Computed values

monoclinic Cu2PtRhTe8 (#12)
functional: hybrid DFT (HSE06)
volume: 25 Å³ per atom

orthorhombic Al4InSb5 (#44), +1.5% (001) biaxial strain
functional: DFT (PBEsol)
volume: 31 Å³ per atom

monoclinic Sn2Ca (#11)
functional: hybrid DFT (HSE06)
density of states within about 0.4 eV of the Fermi level: 0.453 states/eV per atom

cubic GaCoMn2 (#216), +1.2% (001) biaxial strain
functional: DFT (PBEsol)
remark: doubtful
volume: 11 Å³ per atom

monoclinic Zn2Mg4S4TeSe (#8), +4.5% shear deformation between [001] and [010]
functional: hybrid DFT (HSE06)
mean distance to the nearest neighbour: 2.427 Å
shortest distance from Se to its first shell of neighbours: 2.480 Å
longest distance from Se to its first shell of neighbours: 2.603 Å

β-HgS (#216), (001) in-plane biaxial strain of +3%, no out-of-plane cell relaxation
functional: DFT (r2SCAN)
remark: without LO-TO splitting
top optical phonon: 135 cm⁻¹
measured: HgS (F-43m): highest zone-centre phonon = 177 cm⁻¹ (film, optical spectra)

monoclinic In2Cu2STeSe2 (#5)
functional: DFT-LDA
energy of formation: -0.4 eV per atom

Sc2AlN3 (P-3m1)
functional: DFT (PBEsol)
lowest optical phonon at the zone centre (negative if imaginary): 185.8 cm⁻¹
mean lattice thermal conductivity at 300 K: 22.66 W/(m K)
lattice thermal conductivity across the c axis at 300 K: 23.21 W/(m K)
lattice thermal conductivity along the c axis at 300 K: 21.57 W/(m K)
mean lattice thermal conductivity at 300 K with a single isotope of each element: 22.67 W/(m K)

monoclinic Ag2RbFrTe2 (#12)
functional: DFT (r2SCAN)
volume: 37 Å³ per atom

trigonal Sc2LaNSe2 (#164)
functional: HISS
remark: without LO-TO splitting
top optical phonon: 418 cm⁻¹

monoclinic Al3GaN3P (#8), -1.5% (010) biaxial strain
functional: PET-MAD-S 1.6 (machine-learned potential)
volume: 13 Å³ per atom

tetragonal Al2AuNaSe4 (#82)
functional: hybrid DFT (HSE06)
remark: doubtful: it includes the strain energy of another functional's geometry
energy of mixing from NaAlSe2 and AuAlSe2 in the I-42d structure: 14.14 meV/atom